DFT results

C15 NaPt2 [Fd-3m] by HISS -> atomic volume 17.5 Å3/atom [measured: volume = 17.45 Å³/atom (diffraction)]
HfTiGe2O8 [I-4], on the lattice of HfZrGe2O8 by HSE06 -> calculated minimum vertical band gap 4.171 eV
NaGaIn2Br6 [R-3], constrained to the NaGaIn2Cl6 lattice by PBEsol -> softest optical mode frequency at q = 0 (negative if unstable) 32.17 1/cm, average high-frequency dielectric constant 5.728, static refractive index n(0) averaged over directions 2.393
NbMoN [P4/nmm] by r2SCAN -> atomic volume 12.4 Å3/atom
BaCd3O4 [Cmmm] by r2SCAN -> D_calc 6.243 g/cm^3, mean nearest-neighbor separation 2.286 Å, unit-cell parameter a 6.220 Å, cell parameter along the b axis 12.44 Å, c-axis lattice parameter 3.703 Å, avg. distance from Cd to its 4 NNs 2.212 Å
LiYAuGa [F-43m] by WC -> softest optical mode frequency at q = 0 (negative if unstable) 91.62 1/cm
ordered ZnPbSe0.5S1.5 [Pm] by r²SCAN+rVV10 -> conduction-band effective mass 0.45 m0
AgGaSe2 [Amm2] by r2SCAN -> formation energy per atom -0.28 eV/atom [measured: AgGaSe2 (I-42d): formation enthalpy = -239.4 kJ/mol (298 K, EMF)]
BaN6 [Fddd] by PBEsol -> atomic volume 16.9 Å3/atom
CsAuHgTe2 [Cmme] by vdW-DF3-opt2 -> formation energy per atom -0.42 eV/atom
ordered Zn0.5Cd0.5Se [P-4m2] by PET-OMAD-S+D3(BJ) (machine-learned potential) -> directionally averaged lattice thermal conductivity κ_L at 300 K 6.445 W/mK, lattice thermal conductivity κ_⊥ (normal to c) at 300 K 6.611 W/mK, lattice thermal conductivity in the c direction at 300 K 6.112 W/mK, isotopically pure lattice thermal conductivity κ_pure at 300 K, averaged over x, y and z 6.597 W/mK
ordered CdS0.4Se0.4Te0.2 [R3m] by HISS -> atomic volume 22.6 Å3/atom
Ni2HfAs2 [P-3m1] by r2SCAN -> DOS near E_F (about ±0.2 eV) 0.548 states/eV per atom
SrAg2S2 [P-3m1] by LDA -> conduction-band effective mass 0.14 m0
LiHfIrSn [F-43m] by HSE12 -> calculated minimum vertical band gap 3.162 eV
CsLiGeF6 [P312], -1.5% (0001) biaxial strain by HSE06 (remark: without LO-TO splitting) -> highest optical phonon frequency at Γ 617 1/cm